According to MEAM (force field), δ-titanium mononitride (+1.5% biaxial strain in the (001) plane) (remark: without LO-TO splitting) has a highest-frequency Γ mode without LO–TO splitting of 500 cm-1.
According to PET-OMAD-S (machine-learned potential), Mg5S4Se in R3m (remark: without LO-TO splitting) has a highest-frequency Γ mode without LO–TO splitting of 394 cm-1.
At the GGA-PBEsol level, NbAs in I41md (remark: without LO-TO splitting) shows a highest-frequency Γ mode without LO–TO splitting of 269 cm-1. When it is measured, the highest zone-centre phonon is 268 cm⁻¹ (at room temperature, by Raman spectroscopy, on a single crystal).
According to GGA-PBEsol, RuIr2Ni in P3m1 (remark: without LO-TO splitting) has a highest-frequency Γ mode without LO–TO splitting of 267 cm-1.
According to optB86b-vdW, fluorite-type CoSi2 in Fm-3m (+4.5% shear strain between [001] and [110]) (remark: without LO-TO splitting) has a highest-frequency Γ mode without LO–TO splitting of 347 cm-1.
At the GGA-PBEsol level, InGa5As6 in P3m1 (remark: without LO-TO splitting) shows a highest-frequency Γ mode without LO–TO splitting of 269 cm-1.
At the MACE-MPA-0 (machine-learned potential) level, Hf2ZrNbO8 in P2 (remark: without LO-TO splitting) shows a highest-frequency Γ mode without LO–TO splitting of 637 cm-1.
At the PET-MAD-S 1.6 (machine-learned potential) level, Zr2SeS in Imm2 (remark: without LO-TO splitting) shows a highest-frequency Γ mode without LO–TO splitting of 296 cm-1.
According to SevenNet-l3i5+D3(BJ) (machine-learned potential), orthorhombic tridymite (silicon dioxide) in C2221 (+0.8% uniaxial strain along [100]) (remark: without LO-TO splitting) has a highest-frequency Γ mode without LO–TO splitting of 1218 cm-1. Measurements on unstrained SiO2 (P42/mnm) find a highest zone-centre phonon of 966.2 cm⁻¹ (Raman).
According to EAM (force field), omega-phase titanium (remark: without LO-TO splitting) has a highest-frequency Γ mode without LO–TO splitting of 285 cm-1.
At the r2SCAN+D3(BJ) level, Na4SSe in P4/mmm (+2% biaxial strain in the (001) plane, other dimensions held) (remark: without LO-TO splitting) shows a highest-frequency Γ mode without LO–TO splitting of 244 cm-1.
According to LDA, Mo2S3Se in P3m1 (+3.6% shear strain between [11-20] and [0001]) (remark: without LO-TO splitting) has a highest-frequency Γ mode without LO–TO splitting of 468 cm-1.
According to GGA-PBEsol, HfTiO4 (hafnium titanate) in Pc (remark: without LO-TO splitting) has a highest-frequency Γ mode without LO–TO splitting of 773 cm-1.
At the GGA-PBEsol level, Zn3SSe2 in I-4m2 (-1% uniaxial strain along [001]) (remark: without LO-TO splitting) shows a highest-frequency Γ mode without LO–TO splitting of 294 cm-1.
At the Tersoff (force field) level, Ge3Si in P-4m2 (-1% uniaxial strain along [001]) (remark: without LO-TO splitting) shows a highest-frequency Γ mode without LO–TO splitting of 439 cm-1.
According to PET-OMat-S (machine-learned potential), MgHgZn2 in Fm-3m (on the lattice of MgAuZn2) (remark: without LO-TO splitting) has a highest-frequency Γ mode without LO–TO splitting of 240 cm-1.
At the r²SCAN level, zinc-blende SiGe (at 2 GPa) (remark: without LO-TO splitting) shows a highest-frequency Γ mode without LO–TO splitting of 424 cm-1. When Si0.5Ge0.5 (diamond-type random alloy, Fd-3m) is measured, the highest zone-centre phonon is 490 cm⁻¹ (film, 300 K, Raman scattering).
At the r²SCAN level, antifluorite magnesium plumbide (+3% uniaxial strain along [001]) (remark: without LO-TO splitting) shows a highest-frequency Γ mode without LO–TO splitting of 218 cm-1.
At the GFN1-xTB (tight binding) level, a sheet of MoSe2 (+2.4% uniaxial strain in its plane, at right angles to a shortest lattice vector, other dimensions held) (remark: without LO-TO splitting) shows a highest-frequency Γ mode without LO–TO splitting of 298 cm-1.
According to GGA-PBE, AgI (silver(I) iodide) in F-43m (+1.5% biaxial strain in the (001) plane) (remark: without LO-TO splitting) has a highest-frequency Γ mode without LO–TO splitting of 89 cm-1. Measurements on AgI (P63mc) find a highest zone-centre phonon of 112 cm⁻¹ (nanostructure, Raman scattering).
According to SevenNet-l3i5 (machine-learned potential), Ni7AuIn4 in P2/m (remark: without LO-TO splitting) has a highest-frequency Γ mode without LO–TO splitting of 224 cm-1.
At the PET-MAD-S 1.6+D3(BJ) (machine-learned potential) level, GeSSe in P3m1 (+1% uniaxial strain along [1-100]) (remark: without LO-TO splitting) shows a highest-frequency Γ mode without LO–TO splitting of 360 cm-1.
According to PET-OMat-S (machine-learned potential), B4P2AsSb in R3m (remark: without LO-TO splitting) has a highest-frequency Γ mode without LO–TO splitting of 771 cm-1.
According to PET-OMat-S (machine-learned potential), MnFe2Pt2Ni7 in Pmmm (remark: without LO-TO splitting) has a highest-frequency Γ mode without LO–TO splitting of 264 cm-1.
According to r²SCAN, 4H-ZnS in P63mc (started as P63mc) (remark: without LO-TO splitting) has a highest-frequency Γ mode without LO–TO splitting of 340 cm-1. Experimentally, ZnS (F-43m) has a highest zone-centre phonon of 276.9 cm⁻¹ (inelastic neutron scattering at room temperature).
According to SevenNet-0 (machine-learned potential), Ba3AlPO7 in P63mc (remark: without LO-TO splitting) has a highest-frequency Γ mode without LO–TO splitting of 1055 cm-1.
At the CHGNet 0.3.0 (machine-learned potential) level, GeSi3 in P3m1 (-3% biaxial strain in the (0001) plane) (remark: without LO-TO splitting) shows a highest-frequency Γ mode without LO–TO splitting of 361 cm-1. Experiment gives Si0.75Ge0.25 (diamond-type random alloy, Fd-3m) a highest zone-centre phonon of 502 cm⁻¹ (film, 300 K, Raman scattering).
At the RPBE level, an ultrathin sheet of CoCl2 (cobalt dichloride) (+3.6% biaxial strain in its plane) (remark: without LO-TO splitting) shows a highest-frequency Γ mode without LO–TO splitting of 217 cm-1.
According to Tersoff (force field), Ge5Si3 in P3m1 (-2.4% uniaxial strain along [11-20]) (remark: without LO-TO splitting) has a highest-frequency Γ mode without LO–TO splitting of 513 cm-1.
According to r²SCAN, Na2MgC2O6 in R-3 (at 5 GPa) (remark: without LO-TO splitting) has a highest-frequency Γ mode without LO–TO splitting of 1477 cm-1.
According to SevenNet-0 (machine-learned potential), Ti2CoPtSi2 in P21/m (remark: without LO-TO splitting) has a highest-frequency Γ mode without LO–TO splitting of 379 cm-1.
According to rigid-ion Morse (force field), rutile stannic oxide in P42/mnm (+1.2% biaxial strain in the (110) plane) (remark: without LO-TO splitting) has a highest-frequency Γ mode without LO–TO splitting of 838 cm-1. Measurements on unstrained SnO2 (P42/mnm) find a highest zone-centre phonon of 781 cm⁻¹ (Raman).